When BeGeN2 [I-42d] (temperature: 300) is calculated with Boltzmann equation in r²SCAN, the lattice thermal conductivity (κ$_{xx}$ + κ$_{yy}$ + κ$_{zz}$)/3 at room temperature (r2SCAN, BTE) is 78.89 W/mK, the lattice thermal conductivity along the least conductive direction at room temperature (BTE, r2SCAN) is 74.20 W/mK, the κ$_L$,max/κ$_L$,min at room temperature (r2SCAN, BTE) is 1.19, the average relative linewidth ⟨Γ/ω⟩ at room temperature from the r2SCAN phonon Boltzmann equation is 0.22 % and the off-diagonal share of the lattice thermal conductivity at room temperature from r2SCAN Boltzmann transport is 0.39 %.
We ran Boltzmann equation in r²SCAN on CoPaPb [F-43m] (temperature: 300) and found that its lattice thermal conductivity (κ$_{xx}$ + κ$_{yy}$ + κ$_{zz}$)/3 at room temperature (r2SCAN, BTE) is 9.34 W/mK, its lattice thermal conductivity along the least conductive direction at room temperature (BTE, r2SCAN) is 9.34 W/mK, its κ$_L$,max/κ$_L$,min at room temperature (r2SCAN, BTE) is 1.00, its average relative linewidth ⟨Γ/ω⟩ at room temperature from the r2SCAN phonon Boltzmann equation is 1.50 % and its off-diagonal share of the lattice thermal conductivity at room temperature from r2SCAN Boltzmann transport is 2.00 %.
We ran Boltzmann equation in r²SCAN on CdF$_2$ [P4$_2$/mnm] (temperature: 300) and found that its lattice thermal conductivity (κ$_{xx}$ + κ$_{yy}$ + κ$_{zz}$)/3 at room temperature (r2SCAN, BTE) is 2.73 W/mK, its lattice thermal conductivity along the least conductive direction at room temperature (BTE, r2SCAN) is 2.51 W/mK, its κ$_L$,max/κ$_L$,min at room temperature (r2SCAN, BTE) is 1.26, its average relative linewidth ⟨Γ/ω⟩ at room temperature from the r2SCAN phonon Boltzmann equation is 6.88 % and its off-diagonal share of the lattice thermal conductivity at room temperature from r2SCAN Boltzmann transport is 11.88 %. In the lab, CdF2 (Fm-3m) shows a thermal conductivity of 4.3 W/(m K) (300 K).
We ran Boltzmann equation in r²SCAN+rVV10 on B$_2$OS$_2$ [R-3m] (temperature: 300) and found that its lattice thermal conductivity (κ$_{xx}$ + κ$_{yy}$ + κ$_{zz}$)/3 at room temperature (r2SCAN, BTE) is 44.17 W/mK, its mode-averaged phonon linewidth normalized by frequency at room temperature in r2SCAN with van der Waals corrections is 1.0 % and its off-diagonal share of the lattice thermal conductivity at room temperature from r2SCAN Boltzmann transport is 0.00 %.
We ran Boltzmann equation in r²SCAN+rVV10 on ordered Sn$_{0.5}$Ge$_{0.5}$Se [P2$_1$/c] (temperature: 300) and found that its lattice thermal conductivity (κ$_{xx}$ + κ$_{yy}$ + κ$_{zz}$)/3 at room temperature (r2SCAN, BTE) is 1.57 W/mK, its lattice thermal conductivity along the least conductive direction at room temperature (BTE, r2SCAN) is 0.88 W/mK, its κ$_L$,max/κ$_L$,min at room temperature (r2SCAN, BTE) is 2.75, its average relative linewidth ⟨Γ/ω⟩ at room temperature from the r2SCAN phonon Boltzmann equation is 1.68 % and its off-diagonal share of the lattice thermal conductivity at room temperature from r2SCAN Boltzmann transport is 6.79 %.
When Al$_2$As$_4$GeHg [I-42m] (temperature: 300, grain: 50) is calculated with Boltzmann equation in r²SCAN+rVV10, the lattice thermal conductivity (κ$_{xx}$ + κ$_{yy}$ + κ$_{zz}$)/3 at room temperature (r2SCAN, BTE) is 6.31 W/mK, the lattice thermal conductivity along the least conductive direction at room temperature (BTE, r2SCAN) is 5.40 W/mK, the κ$_L$,max/κ$_L$,min at room temperature (r2SCAN, BTE) is 1.25, the average relative linewidth ⟨Γ/ω⟩ at room temperature from the r2SCAN phonon Boltzmann equation is 0.85 %, the off-diagonal share of the lattice thermal conductivity at room temperature from r2SCAN Boltzmann transport is 1.18 % and the average lattice thermal conductivity at room temperature for a grain size of 50 nm (r2SCAN+rVV10) is 2.7 W/mK.
When As$_2$Hg [Pna2$_1$] (temperature: 300) is calculated with Boltzmann equation in r²SCAN, the lattice thermal conductivity (κ$_{xx}$ + κ$_{yy}$ + κ$_{zz}$)/3 at room temperature (r2SCAN, BTE) is 0.80 W/mK, the lattice thermal conductivity along the least conductive direction at room temperature (BTE, r2SCAN) is 0.60 W/mK, the κ$_L$,max/κ$_L$,min at room temperature (r2SCAN, BTE) is 1.62, the average relative linewidth ⟨Γ/ω⟩ at room temperature from the r2SCAN phonon Boltzmann equation is 3.45 % and the off-diagonal share of the lattice thermal conductivity at room temperature from r2SCAN Boltzmann transport is 8.47 %.
When chalcopyrite Sb$_2$SiZn (temperature: 300) is calculated with Boltzmann equation in r²SCAN, the lattice thermal conductivity (κ$_{xx}$ + κ$_{yy}$ + κ$_{zz}$)/3 at room temperature (r2SCAN, BTE) is 20.55 W/mK, the lattice thermal conductivity along the least conductive direction at room temperature (BTE, r2SCAN) is 19.80 W/mK, the κ$_L$,max/κ$_L$,min at room temperature (r2SCAN, BTE) is 1.06, the average relative linewidth ⟨Γ/ω⟩ at room temperature from the r2SCAN phonon Boltzmann equation is 0.53 % and the off-diagonal share of the lattice thermal conductivity at room temperature from r2SCAN Boltzmann transport is 0.64 %.
We ran Boltzmann equation in r²SCAN on Bi$_2$CaMg$_4$Sn [R-3m] (temperature: 300) and found that its lattice thermal conductivity (κ$_{xx}$ + κ$_{yy}$ + κ$_{zz}$)/3 at room temperature (r2SCAN, BTE) is 4.59 W/mK, its lattice thermal conductivity along the least conductive direction at room temperature (BTE, r2SCAN) is 4.04 W/mK, its κ$_L$,max/κ$_L$,min at room temperature (r2SCAN, BTE) is 1.20, its average relative linewidth ⟨Γ/ω⟩ at room temperature from the r2SCAN phonon Boltzmann equation is 1.49 % and its off-diagonal share of the lattice thermal conductivity at room temperature from r2SCAN Boltzmann transport is 2.40 %.
We ran Boltzmann equation in r²SCAN+rVV10 on Pd3P4S2 [P21/c] (temperature: 300) and found that its lattice thermal conductivity (κ$_{xx}$ + κ$_{yy}$ + κ$_{zz}$)/3 at room temperature (r2SCAN, BTE) is 23.53 W/mK, its mode-averaged phonon linewidth normalized by frequency at room temperature in r2SCAN with van der Waals corrections is 0.5 % and its off-diagonal share of the lattice thermal conductivity at room temperature from r2SCAN Boltzmann transport is 0.48 %.
When B$_2$O$_6$VZr [R-3] (temperature: 300) is calculated with Boltzmann equation in r²SCAN (remark: without scattering by spins), the lattice thermal conductivity (κ$_{xx}$ + κ$_{yy}$ + κ$_{zz}$)/3 at room temperature (r2SCAN, BTE) is 11.33 W/mK, the lattice thermal conductivity along the least conductive direction at room temperature (BTE, r2SCAN) is 9.71 W/mK and the κ$_L$,max/κ$_L$,min at room temperature (r2SCAN, BTE) is 1.25.
We ran Boltzmann equation in r²SCAN+rVV10 on Er$_2$HfS$_5$ [C2/m] (temperature: 300) and found that its lattice thermal conductivity (κ$_{xx}$ + κ$_{yy}$ + κ$_{zz}$)/3 at room temperature (r2SCAN, BTE) is 5.65 W/mK, its vdW-corrected r2SCAN phonon thermal conductivity κ$_{ph}$ in the direction of poorest heat conduction at room temperature is 2.10 W/mK, its r2SCAN+rVV10 anisotropy ratio (max/min) of the lattice thermal conductivity at room temperature is 4, its mode-averaged phonon linewidth normalized by frequency at room temperature in r2SCAN with van der Waals corrections is 1.9 % and its off-diagonal share of the lattice thermal conductivity at room temperature from r2SCAN Boltzmann transport is 2.00 %.
We ran Boltzmann equation in r²SCAN on ordered Ga$_{0.5}$Al$_{0.5}$N [P3m1] (temperature: 300, grain: 20) and found that its lattice thermal conductivity (κ$_{xx}$ + κ$_{yy}$ + κ$_{zz}$)/3 at room temperature (r2SCAN, BTE) is 188.61 W/mK, its lattice thermal conductivity along the least conductive direction at room temperature (BTE, r2SCAN) is 135.55 W/mK, its κ$_L$,max/κ$_L$,min at room temperature (r2SCAN, BTE) is 1.59, its average relative linewidth ⟨Γ/ω⟩ at room temperature from the r2SCAN phonon Boltzmann equation is 0.31 %, its off-diagonal share of the lattice thermal conductivity at room temperature from r2SCAN Boltzmann transport is 0.03 % and its direction-averaged κ$_L$ (r2SCAN, 300 K, 20 nm grains) is 19.6 W/mK.
When AsInO$_6$Si [P2/m] (temperature: 300) is calculated with Boltzmann equation in r²SCAN, the lattice thermal conductivity (κ$_{xx}$ + κ$_{yy}$ + κ$_{zz}$)/3 at room temperature (r2SCAN, BTE) is 19.55 W/mK, the r2SCAN phonon thermal conductivity κ$_{ph}$ in the direction of poorest heat conduction at room temperature is 17.5 W/mK, the κ$_L$,max/κ$_L$,min at room temperature (r2SCAN, BTE) is 1.24, the average relative linewidth ⟨Γ/ω⟩ at room temperature from the r2SCAN phonon Boltzmann equation is 0.76 % and the off-diagonal share of the lattice thermal conductivity at room temperature from r2SCAN Boltzmann transport is 1.96 %.
We ran Boltzmann equation in r²SCAN on O$_4$SbSc [I-4m2] (temperature: 300) and found that its lattice thermal conductivity (κ$_{xx}$ + κ$_{yy}$ + κ$_{zz}$)/3 at room temperature (r2SCAN, BTE) is 23.00 W/mK, its lattice thermal conductivity along the least conductive direction at room temperature (BTE, r2SCAN) is 15.02 W/mK, its κ$_L$,max/κ$_L$,min at room temperature (r2SCAN, BTE) is 1.80, its average relative linewidth ⟨Γ/ω⟩ at room temperature from the r2SCAN phonon Boltzmann equation is 1.03 % and its off-diagonal share of the lattice thermal conductivity at room temperature from r2SCAN Boltzmann transport is 0.75 %.
When BeBr$_2$ [P4$_2$/nmc] (temperature: 300) is calculated with Boltzmann equation in r²SCAN+rVV10, the lattice thermal conductivity (κ$_{xx}$ + κ$_{yy}$ + κ$_{zz}$)/3 at room temperature (r2SCAN, BTE) is 11.50 W/mK, the lattice thermal conductivity along the least conductive direction at room temperature (BTE, r2SCAN) is 0.82 W/mK, the r2SCAN+rVV10 anisotropy ratio (max/min) of the lattice thermal conductivity at room temperature is 20.5, the mode-averaged phonon linewidth normalized by frequency at room temperature in r2SCAN with van der Waals corrections is 1.0 % and the off-diagonal share of the lattice thermal conductivity at room temperature from r2SCAN Boltzmann transport is 1.00 %.
We ran Boltzmann equation in r²SCAN on P$_4$Ru [P4$_1$2$_1$2] (temperature: 300) and found that its lattice thermal conductivity (κ$_{xx}$ + κ$_{yy}$ + κ$_{zz}$)/3 at room temperature (r2SCAN, BTE) is 15.81 W/mK, its lattice thermal conductivity along the least conductive direction at room temperature (BTE, r2SCAN) is 15.14 W/mK, its κ$_L$,max/κ$_L$,min at room temperature (r2SCAN, BTE) is 1.07, its average relative linewidth ⟨Γ/ω⟩ at room temperature from the r2SCAN phonon Boltzmann equation is 0.45 % and its off-diagonal share of the lattice thermal conductivity at room temperature from r2SCAN Boltzmann transport is 1.41 %.
When PdPt$_3$Se$_4$ [P4$_2$/m] (temperature: 300) is calculated with Boltzmann equation in r²SCAN, the lattice thermal conductivity (κ$_{xx}$ + κ$_{yy}$ + κ$_{zz}$)/3 at room temperature (r2SCAN, BTE) is 13.66 W/mK, the lattice thermal conductivity along the least conductive direction at room temperature (BTE, r2SCAN) is 11.90 W/mK, the κ$_L$,max/κ$_L$,min at room temperature (r2SCAN, BTE) is 1.22, the mean relative phonon linewidth at room temperature (r2SCAN) is 0.4 % and the off-diagonal share of the lattice thermal conductivity at room temperature from r2SCAN Boltzmann transport is 0.82 %.
We ran Boltzmann equation in r²SCAN on ordered Ga$_{0.5}$Al$_{1.5}$O$_3$ [Cm] (temperature: 300, grain: 20) and found that its lattice thermal conductivity (κ$_{xx}$ + κ$_{yy}$ + κ$_{zz}$)/3 at room temperature (r2SCAN, BTE) is 25.74 W/mK, its lattice thermal conductivity along the least conductive direction at room temperature (BTE, r2SCAN) is 18.46 W/mK, its κ$_L$,max/κ$_L$,min at room temperature (r2SCAN, BTE) is 1.92, its average relative linewidth ⟨Γ/ω⟩ at room temperature from the r2SCAN phonon Boltzmann equation is 0.84 %, its off-diagonal share of the lattice thermal conductivity at room temperature from r2SCAN Boltzmann transport is 1.27 % and its direction-averaged κ$_L$ (r2SCAN, 300 K, 20 nm grains) is 8.4 W/mK.
When AlO$_4$Sb [Cmmm] (temperature: 300) is calculated with Boltzmann equation in r²SCAN, the lattice thermal conductivity (κ$_{xx}$ + κ$_{yy}$ + κ$_{zz}$)/3 at room temperature (r2SCAN, BTE) is 43.93 W/mK, the r2SCAN phonon thermal conductivity κ$_{ph}$ in the direction of poorest heat conduction at room temperature is 27.7 W/mK, the κ$_L$,max/κ$_L$,min at room temperature (r2SCAN, BTE) is 2.10, the average relative linewidth ⟨Γ/ω⟩ at room temperature from the r2SCAN phonon Boltzmann equation is 0.76 % and the off-diagonal share of the lattice thermal conductivity at room temperature from r2SCAN Boltzmann transport is 0.62 %.
We ran Boltzmann equation in r²SCAN on AuNa$_2$P [Cmcm] (temperature: 300) and found that its lattice thermal conductivity (κ$_{xx}$ + κ$_{yy}$ + κ$_{zz}$)/3 at room temperature (r2SCAN, BTE) is 1.34 W/mK, its lattice thermal conductivity along the least conductive direction at room temperature (BTE, r2SCAN) is 1.19 W/mK, its κ$_L$,max/κ$_L$,min at room temperature (r2SCAN, BTE) is 1.20, its average relative linewidth ⟨Γ/ω⟩ at room temperature from the r2SCAN phonon Boltzmann equation is 5.50 % and its off-diagonal share of the lattice thermal conductivity at room temperature from r2SCAN Boltzmann transport is 13.37 %.
When beta-Si3N4 [P63/m] (temperature: 300, grain: 20) is calculated with Boltzmann equation in r²SCAN, the lattice thermal conductivity (κ$_{xx}$ + κ$_{yy}$ + κ$_{zz}$)/3 at room temperature (r2SCAN, BTE) is 194.34 W/mK, the lattice thermal conductivity along the least conductive direction at room temperature (BTE, r2SCAN) is 132.45 W/mK, the κ$_L$,max/κ$_L$,min at room temperature (r2SCAN, BTE) is 2.40, the average relative linewidth ⟨Γ/ω⟩ at room temperature from the r2SCAN phonon Boltzmann equation is 0.18 %, the off-diagonal share of the lattice thermal conductivity at room temperature from r2SCAN Boltzmann transport is 0.09 % and the direction-averaged κ$_L$ (r2SCAN, 300 K, 20 nm grains) is 24.3 W/mK. In experiments on Si3N4 (P63/m), the thermal conductivity is 29 W/(m K) (ceramic, hot-pressed sintered body).
When Ge$_3$MgTe$_4$ [Cm] (temperature: 300) is calculated with Boltzmann equation in r²SCAN+rVV10, the lattice thermal conductivity (κ$_{xx}$ + κ$_{yy}$ + κ$_{zz}$)/3 at room temperature (r2SCAN, BTE) is 1.96 W/mK, the lattice thermal conductivity along the least conductive direction at room temperature (BTE, r2SCAN) is 1.55 W/mK, the κ$_L$,max/κ$_L$,min at room temperature (r2SCAN, BTE) is 1.58, the average relative linewidth ⟨Γ/ω⟩ at room temperature from the r2SCAN phonon Boltzmann equation is 2.88 % and the off-diagonal share of the lattice thermal conductivity at room temperature from r2SCAN Boltzmann transport is 9.39 %.
We ran Boltzmann equation in r²SCAN on Ag$_2$GeMgTe$_4$ [Pmn2$_1$] (temperature: 300) and found that its lattice thermal conductivity (κ$_{xx}$ + κ$_{yy}$ + κ$_{zz}$)/3 at room temperature (r2SCAN, BTE) is 0.88 W/mK, its lattice thermal conductivity along the least conductive direction at room temperature (BTE, r2SCAN) is 0.76 W/mK, its κ$_L$,max/κ$_L$,min at room temperature (r2SCAN, BTE) is 1.33, its average relative linewidth ⟨Γ/ω⟩ at room temperature from the r2SCAN phonon Boltzmann equation is 4.04 % and its off-diagonal share of the lattice thermal conductivity at room temperature from r2SCAN Boltzmann transport is 10.97 %.